Nb2ZrMgO8 (C2, #5), neutral Mg_{Nb} (site 2 of 2), 24-atom host supercell
functional: HSE
calculated widest gap near the Fermi level: 2.546 eV
calculated gap between filled and empty levels: 0.040 eV
net spin moment of the cell: 3 μB
largest spin moment on one atom: 0.803 μB

Hf3AlN2 (P63/mmc), neutral Hf-on-Al antisite, 48-atom cell, from the pure elements
functional: HSE
remark: doubtful: it includes the strain energy of another functional's geometry
defect formation energy: 0.66 eV

TaSi4C5 (P3m1, #156)
functional: SCAN
density of states within about 0.4 eV of the Fermi level: 0.184 states/eV per atom

ceria (CeO2) (Fm-3m, #225), (111)-oriented surface, d_slab = 12.5 Å
functional: optB88-vdW
ionization energy: 6.44 eV
experiment: CeO2 (Fm-3m): ionisation energy 7.55 eV (film, (111) face, photoelectron spectroscopy)

SnGe4O9 (C2, #5), neutral Sn_{Ge} (site 1 of 3), 28-atom host supercell
functional: PBE0
calculated widest gap near the Fermi level: 5.356 eV
calculated gap between filled and empty levels: 5.356 eV

post-perovskite SnCaO3
functional: GGA-PBEsol
bulk modulus: 141 GPa
experiment: SnCaO3 (GdFeO3-type perovskite, Pnma): bulk modulus 163 GPa (isothermal, from high-pressure compression)

CoCu2 (I4/mmm), (001) surface, 5.5 Å film
functional: MEAM (force field)
surface energy: 1.40 J/m2

Al3PdHf2 (P6_3/mmc, #194), Sn_{Al}, 1 of 18 replaced
functional: rMS-RPBEl
density of states within about 0.4 eV of the Fermi level: 0.762 states/eV per atom

GaIr2Ca2Si (P4mm, #99), Y_{Ca} (8-fold site), 1 of 8 replaced
functional: GGA-PBEsol
density of states within about 0.4 eV of the Fermi level: 0.455 states/eV per atom

AlMo4W2Ti (R-3m, #166)
functional: SG4
density of states within about 0.4 eV of the Fermi level: 0.805 states/eV per atom

W3La2O12 (C2/c, #15)
functional: HSE
median energy of the optical transitions: 9.695 eV

YZr3 (P63/mmc), (0001) surface, 10.4 Å film
functional: mBEEF
work function: 3.75 eV

UPTe(100) slab (I4/mmm, #139), d_slab = 8.0 Å
functional: GGA-PBEsol
mean distance to the nearest neighbour: 2.731 Å
distance between the film's outermost nuclei: 7.056 Å
shortest distance between two atoms: 2.426 Å

Zr4NiGe (I422), Sb substituting for Ge, 1 in 4
functional: HSE
density of states within about 0.4 eV of the Fermi level: 0.840 states/eV per atom

ScAuAl (P-62c), neutral Al-on-Sc antisite, 36-atom cell, from the pure elements
functional: rVV10
remark: doubtful: it includes the strain energy of another functional's geometry
defect formation energy: 1.22 eV

Cu2I3 (Cc, #9), Zn_{Cu} (site 2 of 2), 1 of 12 replaced
functional: HSE
density of states within about 0.4 eV of the Fermi level: 0.652 states/eV per atom